- zinc-blende InSb [F-43m], (110) surface, 6.9 Å film: WC (remark: doubtful: it includes the strain energy of another functional's geometry) surface energy per unit area 0.49 J m⁻²
- Al<sub>4</sub>Ni<sub>3</sub>Co [#69], point defect Cd<sub>Al</sub> (site 1 of 3), Cd doping level: 6.25%: PBE density of electronic states g(E) within roughly 0.4 eV on either side of the Fermi level 0.522 states/eV per atom, DOS spin polarization near E<sub>F</sub> -9.77 %, largest atomic spin magnetic moment 0.665 Bohr magnetons
- Ca4SeS3O12 [Pm]: PBE alloy formation enthalpy from the Pnma parent compounds CaSeO<sub>3</sub> and CaSO<sub>3</sub> 3.971 meV/atom
- ZnMgO<sub>2</sub> [#166], (11-20) slab, 7.4 Å thick film: PBE computed VBM–CBM gap 0.85 eV [observed: ZnMgO2 (alloy, P63mc): band gap = 4.5 eV (film)]